Computed values

- FeCr2S2Se2 in C2/m, -1.6% biaxial strain in the (001) plane: MACE-MPA-0 (machine-learned potential) energy relative to the unstrained structure 2.671 meV/atom, average of the two in-plane principal stresses (tension taken as positive) -1.492 GPa
- YSc2N3 in P-3m1: PET-MAD-S 1.6 (machine-learned potential) modulus of rigidity (Hill average) 144.1 GPa, Young's modulus (Voigt–Reuss–Hill average) 337.7 GPa, second-order elastic constant C11 355.8 GPa, second-order elastic constant C12 79.00 GPa, second-order elastic constant C13 73.18 GPa, second-order elastic constant C33 381.0 GPa
- In5NAs4 in I-4m2: PBE0 calculated Eg (direct) 0.469 eV
- Ba2TiSnO6 in Fm-3m: PBEsol (remark: without LO-TO splitting) top zone-centre optical mode 740 cm^-1
- ordered Mg0.25Zn0.75O in P3m1, biaxial ε∥ = +1%, (11-20) plane: rigid-ion Morse (force field) energy relative to the unstrained structure 1.110 meV/atom, average of the two in-plane principal stresses (tension taken as positive) 1.562 GPa
- face-centered cubic Ru: PBE second-order elastic constant C44 249.5 GPa, Poisson's ratio (Voigt–Reuss–Hill average) 0.245, aggregate compressional wave velocity VP 6.794 km/s, shear sound speed (polycrystalline) 3.946 km/s, Debye temperature ΘD from the average sound velocity 543.1 K [expt.: Ru (P63/mmc): longitudinal speed of sound = 6.78 km/s (single crystal, 295 K); Ru (hcp, P63/mmc): Poisson's ratio = 0.25, transverse speed of sound = 3740 m/s; Ru (hexagonal, P63/mmc): Debye temperature = 600 K]
- ScGe2NbO8 in I-4, +1% [001] uniaxial strain: PBEsol energy relative to the unstrained structure 0.639 meV/atom, σ (uniaxial, tension positive) 2.370 GPa
- cubic Laves phase YAl2, biaxial ε∥ = +0.5%, (001) plane: PBE (remark: without LO-TO splitting) top zone-centre optical mode 377 cm^-1
- PbSb2Te4 in R-3m: HSE06 calculated Eg (direct) 0.434 eV
- TiSiO4 in Cmmm: LDA volume per atom 8.9 Å^3/atom
- L12 Pd3Fe: PBE volume per atom 14.7 Å^3/atom
- BaCaTi2O6 in P4/mmm, pressurized to 4 GPa: PBE calculated VBM–CBM gap 1.85 eV
- CdI2-type SnSe2: PBE+D3(BJ) mass per unit volume 5.986 g/cc, mean distance to the closest neighbouring atom 2.731 Å, lattice parameter along the a axis 3.841 Å, lattice parameter c 6.007 Å, ⟨d⟩ from the Sn site to its 6 NNs 2.731 Å [expt.: density = 6.01 g/cm³ (trigonal), a = 3.81, c = 6.14 Å (single crystal)]
- InGaAsSb in P3m1: PET-OMAD-S (machine-learned potential) volume per atom 28.4 Å^3/atom
- PbSi2C3 in Imm2: PBE0@PBE calculated VBM–CBM gap 2.18 eV
- V2Mo2SSe7 in P3m1: rev-vdW-DF2 electronic density of states near the Fermi level (within about 0.4 eV) 0.317 states/eV per atom, degree of spin polarisation around EF -17.44 %, highest spin magnetic moment among all atomic sites 0.837 μ_B